DFT results

- CaCu5-type Ni<sub>5</sub>La: PBE energy of formation -0.28 eV/atom; vs observed: formation enthalpy = -158.9 kJ/mol (298 K)
- rhombohedral hafnium zirconium nitride (Hf<sub>3</sub>Zr<sub>2</sub>N<sub>5</sub>) (R-3m): PBEsol energy of formation -1.91 eV/atom
- Li2MnFeAs2O8 (Pmc21): WC (remark: not the ground state; doubtful: it includes the strain energy of another functional's geometry) energy of formation -1.44 eV/atom
- chalcopyrite GaCuSe<sub>2</sub> (I-42d): PBE+D3(BJ) (remark: doubtful: it includes the strain energy of another functional's geometry) energy of formation -0.44 eV/atom; vs observed: formation enthalpy = -316.6 kJ/mol
- orthorhombic AuCuAl<sub>4</sub> intermetallic (Cmme): PBEsol energy of formation -0.19 eV/atom
- rhombohedral gallium nitride (GaN) (R-3m): PBE+D3(BJ) (remark: doubtful: it includes the strain energy of another functional's geometry) energy of formation -0.16 eV/atom; vs observed: GaN (P63mc): formation enthalpy = -0.54 eV/atom
- orthorhombic nickel silicide (NiSi) (Pmmn): PET-OMat-S (machine-learned potential) energy of formation -0.45 eV/atom; vs observed: NiSi (Pnma): formation enthalpy = -86.3 kJ/mol
- MgCo6Si5Ge (P-6m2): LDA (remark: doubtful: it includes the strain energy of another functional's geometry) energy of formation -0.41 eV/atom